F on O's site next to a vacancy of Hf in HfSiO4 [I41/amd] was studied in HSE06 (remark: the host may rearrange around F_O–v_Hf(+2); a lower state of F_O–v_Hf(+2) may be missing; shallow levels aren't counted), where its highest stable charge state q_max equals 2 e.
The (012) surface of Sb8Se9S3 [P-1] (ending in SeS over 4 Sb, from the bulk band edges) was studied in HSE06, where its IP equals 5.59 eV.
Ba2GeP2(11-1) surface [P21/c, #14] (P-terminated, with Ba beneath) was studied in r²SCAN+rVV10, where its surface relaxation Δz of the outer P atoms (relative to the slab center, outward positive) equals -0.09 Å.
Within HSE06, a zirconium-on-hafnium substitution neighboring a hafnium vacancy defect in ferroelectric orthorhombic HfO2 (remark: Zr_Hf–v_Hf(-4) may not be converged; Zr_Hf–v_Hf can rearrange into a lower defect) is found to have a metastable (3−/4−) defect level above the top of the valence band of 1.84 eV and a metastable (3−/4−) defect level below the bottom of the conduction band of 4.25 eV.
Within r²SCAN+rVV10 with HSE06 band edges, a lithium vacancy defect in Ba2Li2SbAs [P-6m2, #187] (1a position (0, 0, 0), optimal growth conditions for forming this defect) (remark: further charges may be stable) is found to have a defect formation energy at the valence band maximum (q = 0) of 0.59 eV and a defect formation energy at the valence band maximum (q = -1) of 0.63 eV.
Within r²SCAN, cubic double perovskite ReMgBa2O6(111) surface (terminated by half a layer of Mg, with BaO3 beneath) is found to have a magnetic moment within the atomic spheres of the uppermost Re atoms of 0.37 μB.
TiCuAgTe3(40-1) surface [C2/m, #12] (AgTe-terminated, with Te beneath) was studied in r²SCAN+rVV10, where its surface energy σ equals 0.38 J/m^2.
Within r²SCAN, Ga2Mg2SrN4(10-1) surface [Cm, #8] (terminated by half a layer of Sr, with N and Ga beneath and, on the other side, terminated by half a layer of Sr, with N beneath) is found to have an average surface energy of 1.55 J/m^2 and a directionally averaged mean tensile surface stress f of 0.4 N/m.
A native titanium interstitial in TiGeO4 [P21/c, #14] was studied in r²SCAN with HSE06 band edges (remark: further charges may be stable), where its number of unpaired spins in charge state +4 equals 0.00, its number of unpaired spins in charge state +3 equals 1 and its number of unpaired spins in charge state +2 equals 0.00.
Within r²SCAN, RhSrTeO6(0001) surface [P312, #149] (terminated by half a layer of Sr, with 3 O beneath) is found to have a surface relaxation Δz of the outer Sr atoms (relative to the slab center, outward positive) of -0.48 Å.
A dilute Pt impurity in RhZr6Te2 [P-62m, #189] was studied in r²SCAN (remark: it replaces Rh), where its solution energy referenced to the solute chemical potential at saturation equals -0.04 eV and its misfit volume ΔV equals 1.5 Å³ per solute atom.
Ca on Al's site next to Ga on Al's site in alpha-Al2O3 [R-3c] was studied in HSE06 (remark: another spin is within 0.1 eV), where its defect magnetic moment μ in the q = +2 state equals 3 μB.
Within r²SCAN, Fe2La2S5(010) surface [Cmc21, #36] (FeS2-terminated, with S beneath, from the bulk band edges) is found to have an E_vac − E_CBM of 4.56 eV.
Within r²SCAN, ZrHf3BN3(210) surface [Pm-3m, #221] (HfZrN2-terminated, with Hf2BN beneath and, on the other side, Hf2BN-terminated, with HfZrN2 beneath) is found to have an average surface energy of 2.47 J/m^2 and a directionally averaged mean tensile surface stress f of 1.4 N/m.
Within r²SCAN, a configurationally random alloy of Mo0.25W0.75B [I41/amd, #141] is found to have a mean atomic volume of 10.3 Å^3/atom.
Within r²SCAN with HSE06 band edges, V on Li's site in Li8N2Te [I41md] (site 8b at 0 0.15 0.18, in the growth that favours it most) is found to have a formation energy with the Fermi level at midgap of 4.28 eV.
NiBaF4(100) surface [Cmc21, #36] (terminated by half a layer of NiBaF4, with NiBaF4 beneath) was studied in r²SCAN+U, where its surface relaxation Δz of the outer Ni atoms (relative to the slab center, outward positive) equals -0.21 Å and its surface relaxation Δz of the outer Ba atoms (relative to the slab center, outward positive) equals -0.11 Å.
Within r²SCAN, a configurationally random alloy of Cd0.5Zn0.5TiO3 [R-3, #148] is found to have a mean atomic volume of 11.1 Å^3/atom.
Within r²SCAN+U, Ruddlesden-Popper Fe2Sr3O6(103) surface (Sr-terminated, with 2 O beneath) is found to have a magnetic moment within the atomic spheres of the uppermost Fe atoms of 3.63 μB.
FeCu5Y2Ba4O14(130) surface [Cmmm, #65] (O-terminated, with O, O, O, BaCu and YCu beneath) was studied in r²SCAN, where its work function equals 5.28 eV.
Within r²SCAN, Aurivillius-phase Ta2Bi2SrO9 [Cmc21, #36] is found to have a mean atomic volume of 13.8 Å^3/atom. Experiment gives Ta2Bi2SrO9 (Cmc21) a volume of 13.63 Å³/atom (diffraction).
Within HSE06, HgMgSe2(01-18) surface [R3m, #160] (terminated by MgSe (out of HgMgSe2), with HgMgSe2 beneath, from the bulk band edges) is found to have an IP of 6.28 eV.
A configurationally random alloy of Zn0.75Mg0.25Te [P63mc, #186] was studied in HSE06, where its calculated band gap with SOC equals 2.22 eV and its calculated bandgap bowing coefficient b equals 0.62 eV. Experiment gives undoped Mg0.25Zn0.75Te (alloy, F-43m) a band gap of 2.4 eV (UV-vis-NIR transmittance).
CrSiF6(10-1) surface [P-1, #2] (F-terminated, with F and F beneath, from the bulk band edges) was studied in HSE06, where its IP equals 6.68 eV.
Within r²SCAN with HSE06 band edges, a phosphorus-on-aluminum antisite defect in AlInP2 [I-42d, #122] (growth conditions giving the lowest defect formation energy) is found to have a formation energy with the Fermi level at midgap of 1.70 eV.
Within DD-RSH-CAM, a magnesium-on-indium substitution in AlInSb2 [I-42d, #122] is found to have a (0/−) defect level above the top of the valence band of 0.03 eV and a (0/−) defect level below the bottom of the conduction band of 1.39 eV.
SnAg3P7(010) surface [P21/m, #11] (terminated by half a layer of AgSnP, with Ag beneath, from the bulk band edges) was studied in HSE06, where its E_vac − E_CBM equals 3.77 eV.
Within r²SCAN, CeSrI4 [C2/c, #15] is found to have a formation energy of -1.77 eV/atom.
The (11-26) surface of rhombohedral Cr2S3 [R-3] (ending in 3 S over Cr) was studied in r²SCAN, where its surface relaxation Δz of the outer S atoms (relative to the slab center, outward positive) equals 0.01 Å.
A configurationally random alloy of Cr0.75Hf0.25N [Fm-3m, #225] was studied in r²SCAN, where its mixing enthalpy ΔH_mix equals 45.5 meV atom⁻¹, its alloy interaction parameter equals 0.486 eV per shared site, its calculated density equals 8.27 g/cc and its excess volume relative to Vegard's law equals 3.1 %.
Within r²SCAN, NiAs-type CoSe(10-10) surface [P63/mmc, #194] (Se-terminated, with 2 Co beneath) is found to have a surface relaxation Δz of the outer Se atoms (relative to the slab center, outward positive) of 0.05 Å.
Within r²SCAN with HSE06 band edges, the hydrogen interstitial in Be2Ge2AsP3 [C2, #5] is found to have a (+/−) defect level above the top of the valence band of 1.11 eV and a (+/−) defect level below the bottom of the conduction band of 0.37 eV.